formula & space group & system & theory & remark & result & observed \\
\hline
AlGaSnI6 & R3 & +1% uniaxial strain along [1-100] & PET-OMat-S+D3(BJ) (machine-learned potential) & - & wavenumber of the lowest-lying optical phonon at the Brillouin zone centre (negative if imaginary) 23.46 cm-1 & - \\
CuAlCOCl4 & P-1 & - & LC-ωPBE & - & calculated energy gap 11.27 eV & - \\
AgCuHgSnSe4 & I-4 & - & HSE06 hybrid DFT & - & calculated energy gap 0.25 eV & - \\
Hf2Sn & Fmmm & - & r2SCAN meta-GGA & - & cell length a 5.180 Å; length of lattice vector b 5.179 Å; cell parameter along the c axis 9.692 Å; mass density 12.15 g/cc; ⟨d_NN⟩ 3.039 Å; mean separation ⟨d⟩ between hafnium and its 14 closest neighbors 3.254 Å & - \\
MgZnPb2As4 & I-4 & -1.2% uniaxial strain along [100] & PET-OMat-S (machine-learned potential) & without LO-TO splitting & ω_max(Γ) 286 cm-1 & - \\
wurtzite-kesterite Ag2ZnSiS4 & - & - & HSE06 hybrid DFT & - & shortest Ag nearest-neighbour distance 2.535 Å; maximum distance from Ag to its first-shell neighbors 2.634 Å & - \\
CuAl2-type Ta2Ni & I4/mcm & - & PET-OMat-S (machine-learned potential) & - & cell volume per atom 15.6 Å^3/atom & volume 15.55 Å³/atom (diffraction) \\
La2Co2AlSi & P4mm & - & MACE-MPA-0 (machine-learned potential) & without LO-TO splitting & ω_max(Γ) 306 cm-1 & - \\
Ir5Pt3 & P4/mmm & at 7.5 GPa & HSE06 hybrid DFT & - & wavenumber of the lowest-lying optical phonon at the Brillouin zone centre (negative if imaginary) 52.54 cm-1 & - \\
Mo2NiGa & F-43m & on the lattice of Fe2NiGa & GGA-PBEsol & without LO-TO splitting & ω_max(Γ) 320 cm-1 & - \\
YCuNiGe2 & I-4m2 & - & GGA-PBEsol & - & formation energy from the elements -0.66 eV atom⁻¹ & - \\
Y3HfZn4 & P4/mmm & - & r2SCAN meta-GGA & - & resistivity ρ at 300 K 65.8 μΩ·cm & - \\
MgIr2Sn2 & P-3m1 & - & HSE06 hybrid DFT & - & density of states N(E) averaged over approximately E_F ± 0.2 eV 0.317 states/eV per atom & - \\
Nb3Mo3RuCu & Pmm2 & - & HSEsol & - & cell volume per atom 15.3 Å^3/atom & - \\
TiNbGaAl & Pmmm & - & GGA-PBEsol & without LO-TO splitting & ω_max(Γ) 328 cm-1 & - \\
FePtP & P4/nmm & - & LAK & - & calculated energy gap 0.00 eV & - \\
MgScCuZn & F-43m & - & GGA-PBEsol & - & density of states N(E) averaged over approximately E_F ± 0.2 eV 0.533 states/eV per atom; average Fermi velocity 5.271 10⁵ m/s; isotropic shear modulus μ (Hill approximation) 45.38 GPa; Young's modulus E in the Hill approximation 114.8 GPa; elastic constant C11 114.1 GPa; elastic constant C12 64.89 GPa & - \\
CSe2 & Cmce & at 4.5 GPa & PET-OMAD-S+D3(BJ) (machine-learned potential) & doubtful: it relaxed to a cell whose proportions differ from the given one's by over 8% & wavenumber of the lowest-lying optical phonon at the Brillouin zone centre (negative if imaginary) 59.80 cm-1 & - \\
HfZrCu2 & P4mm & - & HSE06 hybrid DFT & - & formation energy from the elements -0.14 eV atom⁻¹ & - \\
AgAuAs2O4 & Pm & - & optB88-vdW & - & electron band mass 0.57 m_e & - \\
InGaS3 & Cmc2_1 & - & rVV10 & - & formation energy from the elements -0.73 eV atom⁻¹ & - \\
hexagonal Sb2Te & P-3m1 & +0.8% uniaxial strain along [1-100] & HISS & doubtful & calculated energy gap 0.21 eV & - \\
Ta3NbSb4O4 & P1 & - & PBEsol+DMFT & - & largest persistent d-electron local moment in the paramagnet 0.118 μ_B; highest instantaneous on-site magnetic moment of the d electrons 1.625 μ_B; quasi-particle mass in units of the bare band mass 1.028 & - \\
double perovskite Ba2MnWO6 & Fm-3m & - & PBEsol+U+SOC & not the ground state & highest spin moment of any atom 4.586 μ_B; maximum absolute local orbital moment 0.006 μ_B & ordered moment 4.5 μB (cubic double perovskite, for Mn, 2 K, neutron powder diffraction) \\